Computed values

* In₂NiCo (P4/mmm, No. 123), -0.8% biaxial strain in the (001) plane: DFT (PBEsol) net magnetic moment 0.2 μB/atom
* Mo₂W₂S₅Se₃ (P3m1, No. 156), +2.4% biaxial strain in the (0001) plane: rVV10 lowest optical phonon at the zone centre (negative if imaginary) 16.17 cm⁻¹
* Zr₅TiN₆ (C2/m, No. 12): DFT-LDA formation energy -2.4 eV/atom
* L12-ordered Pt₃Ni: AM05 (remark: doubtful: it includes the strain energy of another functional's geometry) formation energy 0.0 eV/atom
* alpha-GeTe (R3m): DFT-LDA elastic constant C33 61.76 GPa, elastic constant C44 44.81 GPa, Poisson's ratio (Hill average) 0.198, longitudinal speed of sound in a polycrystal 3.822 km/s, transverse speed of sound in a polycrystal 2.345 km/s, elastic Debye temperature 261.7 K; vs experiment: Poisson's ratio = 0.27 (resonant ultrasound spectroscopy at room temperature), longitudinal speed of sound = 3.3 km/s (polycrystal, resonant ultrasound spectroscopy), transverse speed of sound = 1.959 km/s (rhombohedral, ceramic, 300 K, ultrasonic flaw detector), Debye temperature = 166 K (calorimetric, low-temperature limit)
* Zn₄SSe₂Te (Ama2, No. 40): DFT (PBE) hole mass (harmonic mean over directions) 0.232 m_e, energy relative to the I-4 order 3.618 meV/atom
* NbErC₂ (R3̄m, No. 166): MACE-MPA-0 (machine-learned potential) lowest optical phonon at the zone centre (negative if imaginary) 110.0 cm⁻¹
* ZrAl₂BaO₆ (R32, No. 155): HSE06@PBE calculated band gap 5.0 eV
* AlGaIn₄N₆ (P3m1, No. 156): PBE0 calculated band gap 1.8 eV
* PtPdSi₂ (P2₁/m, No. 11), -1.5% uniaxial strain along [010]: PET-OMat-S (machine-learned potential) energy relative to the unstrained cell 1.274 meV/atom, uniaxial stress, positive in tension -1.716 GPa
* NbZrN₂ (P4/mmm, No. 123), -2% uniaxial strain along [110]: PET-OMat-S (machine-learned potential) energy relative to the unstrained cell 7.438 meV/atom, uniaxial stress, positive in tension -10.68 GPa
* Sn₃S₂Se₄ (C2/m, No. 12), +1% biaxial strain in the (100) plane: PBE+D3(BJ) volume 25 Å³/atom